Simulation summary

rhombohedral SnPbI6 (R3), -2.4% uniaxial strain along [11-20] / r2SCAN+D3(BJ) / calculated energy band gap: 0.91 eV
orthorhombic W2SO9 (Cmmm) / DFT-PBE / ρ: 5.613 g cm⁻³ / average nearest-neighbor distance: 1.779 Å / cell parameter a: 7.288 Å / b-axis length: 11.71 Å / c-axis length: 3.769 Å / mean S-site bond distance (CN = 6): 1.707 Å
rhombohedral AlGaO3 (R-3), +1.6% biaxial strain in the (0001) plane, other dimensions held / DFT-PBE / frequency of the lowest Γ-point optical mode (negative values denote imaginary frequencies): 157.5 cm-1
rhombohedral MoWTaN3 (R3) / DFT-r2SCAN / frequency of the lowest Γ-point optical mode (negative values denote imaginary frequencies): 151.2 cm-1
Nowotny–Juza MgLiAs, +1.5% uniaxial strain along [001] / GW (G₀W₀@PBE) / calculated direct band gap: 2.452 eV
rhombohedral Nb2Hf3C5 (R-3m), +1.6% biaxial strain in the (0001) plane / MACE-MPA-0 (machine-learned potential) / strain energy Es: 10.90 meV/atom / mean in-plane stress σ∥ (positive = tensile): 8.880 GPa
hexagonal Ni6ScAsP3 (P-6m2), -1.2% uniaxial strain along [0001] / PET-OMAD-S (machine-learned potential) / mean atomic volume: 12.0 Å³ per atom
triclinic GaAl5As4Sb2 (P1), -2% biaxial strain in the (100) plane / PBE0@PBE / calculated direct band gap: 2.143 eV
hexagonal-diamond Ge (P63/mmc), +3.6% biaxial strain in the (10-10) plane / DFT-PBEsol (remark: without LO-TO splitting) / highest optical phonon frequency at Γ: 269 cm-1; vs measured: unstrained Ge (4-layer polytype, P63/mmc): highest zone-centre phonon = 299 cm⁻¹ (powder, Raman)
cubic NbSnLaKO6 (F-43m), at 2.5 GPa / DFT-PBEsol / cell parameter a: 8.037 Å / ρ: 6.214 g cm⁻³ / average nearest-neighbor distance: 2.166 Å
RuMnAl2 (P4/mmm) / RPBE / density of states N(E) averaged over approximately EF ± 0.2 eV: 0.561 states/eV per atom / mean magnitude of the group velocity on the Fermi surface: 3.536 10⁵ m/s / spin polarisation in the vicinity of the Fermi level: -46.52 % / maximum local spin moment: 2.390 μ_B
rhombohedral ordered Mg0.4Cd0.6Te (R3m), -1% uniaxial strain along [0001] / DFT-PBEsol / average electron effective mass: 0.10 m0
RbAu5 (P6/mmm), +5.4% shear strain between [1-100] and [11-20] / r2SCAN+D4 / density of states N(E) averaged over approximately EF ± 0.2 eV: 0.202 states/eV per atom
cubic SnTiSr2O6 (Fm-3m), -0.8% uniaxial strain along [110] / rigid-ion Morse (force field) / strain energy Es: 0.624 meV/atom / uniaxial tensile stress (negative in compression): -1.975 GPa
tetragonal GeO2 (P41212), at 6 GPa / DFT-PBE / mean atomic volume: 12.3 Å³ per atom; vs measured: GeO2 (P42/mnm) at ambient pressure: volume = 9.26 Å³/atom (diffraction)
trigonal SnVTe4 (P3m1) / PBE+D3(BJ) / E_f: -0.14 eV/atom